S3 Sb1 Sc1 (space group R3m, No. 160) by r²SCAN+D4 -> atomic volume 22.8 Å³ per atom
Ce1 In5 Rh1 (space group P4/mmm, No. 123) by r2SCAN -> atomic volume 23.6 Å³ per atom
Nb1 P1 Ru1 (space group Pnma, No. 62) by r2SCAN -> atomic volume 14.1 Å³ per atom
Ru1 Y3 (space group Pnma, No. 62) by r2SCAN -> atomic volume 26.9 Å³ per atom
Bi1 Te3 Y4 (space group I4/mmm, No. 139) by r²SCAN+rVV10 -> atomic volume 29.5 Å³ per atom
CaPb3Te4 (space group R-3m) by r²SCAN+rVV10 -> atomic volume 33.8 Å³ per atom
Ca1 In6 Pt4 (space group P-6m2, No. 187) by r2SCAN -> atomic volume 20.8 Å³ per atom
CaPt3 (space group Pm-3m) by r2SCAN -> atomic volume 16.8 Å³ per atom
ordered Cd0.125Zn0.875InPS (space group P1, No. 1) by HSE06 -> atomic volume 23.4 Å³ per atom
monoclinic Ga2S3 (space group Cc, No. 9) by HSE06 -> atomic volume 22.3 Å³ per atom [experiment: volume 21.34 Å³/atom (294 K, diffraction)]
ZnZrNb2O8 (space group C2/c) by HSEsol -> atomic volume 10.9 Å³ per atom
Ag1 Al2 Li1 Se4 (space group I-4, No. 82) by r2SCAN -> atomic volume 23.9 Å³ per atom